DFT-PBEsol predicts that Ga2AlN3 (P63mc) has a mass density of 5.203 g/cc, a mean nearest-neighbour distance of 1.920 angstrom, a length of lattice vector a of 3.160 angstrom and a lattice constant c of 15.39 angstrom.
PET-OMAD-S (machine-learned potential) predicts that TiWAl<sub>6</sub> (P4/mmm, tetragonal) has a mean atomic volume of 15.1 A^3/atom.
DFT-PBEsol gives CsAuTe (Pmma, orthorhombic) (ε<sub>biax</sub> = -2.4% in the (001) plane) a length of lattice vector a of 5.781 angstrom, a lattice parameter b of 5.259 angstrom, a lattice constant c of 7.420 angstrom, a mass density of 6.734 g/cc, a mean nearest-neighbour distance of 2.982 angstrom and a smallest first-neighbour distance of gold of 2.620 angstrom. Measurements on CsAuTe (Pmma) find a = 6.211, b = 5.327, c = 7.172 Å (diffraction, on the paper's own axes).
PBE+U predicts that GeSnO<sub>3</sub> (Amm2, orthorhombic) has an electron band mass of 0.36 m_0.
rev-vdW-DF2 predicts that ScBN<sub>2</sub> (P-62m, hexagonal) has a mass density of 3.254 g/cc, a mean nearest-neighbour distance of 1.633 angstrom, a length of lattice vector a of 5.257 angstrom, a lattice constant c of 5.360 angstrom and an average nearest-neighbor distance at the 3-coordinate Sc site of 2.045 angstrom.
HSE03 predicts that alpha-V<sub>2</sub>O<sub>5</sub> (Pmmn, orthorhombic) (at 1 GPa) has a calculated VBM–CBM gap of 2.94 eV. Measurements on V2O5 (Pmmn) at ambient pressure find a band gap of 2.1 eV.
DFT-PBEsol predicts that cubic perovskite CaHfO<sub>3</sub> (Pm-3m, cubic) (at 9 GPa) has a calculated VBM–CBM gap of 3.70 eV.
DFT-PBE predicts that Co2Pt3PdNi2 (Pmm2) (-3% biaxial strain in the (100) plane) has a net magnetization of 0.82 μB/atom.